monoclinic ordered Mg0.25Zn0.75O [Cm], +1% axial strain in the [001] direction | PBE | V/N 12.3 Å³/atom
orthorhombic CrK2O3 [Cmce] | PBE+U | max. atomic spin moment ms 1.910 μ_B
K2PtF4 [I4/mmm] | MACE-MPA-0 (machine-learned potential) | V/N 19.2 Å³/atom
tetragonal Mg2N4SiSn [I-4], (100) in-plane biaxial strain of +1.5% | PBEsol | c 8.930 Å | volumetric mass density 4.219 g/cm3 | mean nearest-neighbor separation 1.892 Å | smallest first-neighbour distance of tin 2.069 Å | longest Sn–X distance (X = first-shell neighbor) 2.074 Å | out-of-plane strain ε⊥ for the (100) orientation -1.603 %
RbBr [Fm-3m], on the lattice of RbI | AM05 | reciprocal of the direction-averaged inverse hole effective mass 2.167 m_0
NbN [Fm-3m], at 10 GPa | PBEsol | DOS near EF (about ±0.2 eV) 0.462 states/eV per atom | ⟨vF⟩ 8.664 10⁵ m/s
trigonal Mo2NbS8W [P3m1], (0001) in-plane biaxial strain of +0.75% | GFN1-xTB (tight binding) | V/N 17.4 Å³/atom
rock-salt PbTe [Fm-3m] | PBE | G_VRH 24.38 GPa | VRH-averaged elastic modulus E 60.50 GPa | second-order elastic constant C11 105.8 GPa | second-order elastic constant C12 5.42 GPa | second-order elastic constant C44 14.35 GPa | ν (Hill average) 0.241 [measured: shear modulus 23.1 GPa, Young's modulus 56.9 GPa, C11 107.95 GPa (altaite, 298 K), C12 7.64 GPa (altaite, 298 K), C44 13.4 GPa (at 303 K), Poisson's ratio 0.28 (rock salt, ultrasonic sound velocity)]
rhombohedral F2HNa [R-3m] | PBE | computed energy band gap 6.97 eV
monoclinic Ag3P7Sn [P21/m], (001) in-plane biaxial strain of +1% | PET-MAD-S 1.6 (machine-learned potential) | V/N 20.5 Å³/atom [measured: unstrained Ag3P7Sn (P21/m): volume 19.82 Å³/atom (diffraction)]
NiAs-type AlAs | r2SCAN | lowest zone-centre optic mode frequency (negative when imaginary) 163.1 cm⁻¹
cubic Br4Ca4Ge [P-43m] | PBEsol (remark: without LO-TO splitting) | maximum zone-center phonon frequency (no LO-TO splitting) 211 cm⁻¹
HfNbSe4, 2D sheet | PBEsol | DOS near EF (about ±0.2 eV) 0.417 states/eV per atom
trigonal Mg3S7SeZn5 [P3m1] | optB88-vdW (remark: doubtful: it includes the strain energy of another functional's geometry) | formation energy -1.16 eV per atom
tetragonal AlInN4Sc2 [P-4m2], (001) in-plane biaxial strain of -0.75% | LDA (remark: doubtful) | reciprocal of the direction-averaged inverse hole effective mass 4.591 m_0
AlN [Fm-3m] | PET-OMAD-S (machine-learned potential) | G_VRH 222.2 GPa | VRH-averaged elastic modulus E 515.1 GPa | second-order elastic constant C11 441.1 GPa | second-order elastic constant C12 157.6 GPa | second-order elastic constant C44 300.2 GPa | ν (Hill average) 0.159 [measured: AlN (P63mc): shear modulus 127 GPa (ceramic, hot pressed, 1% porosity), Young's modulus 345 GPa (bulk value), Poisson's ratio 0.24 (ceramic)]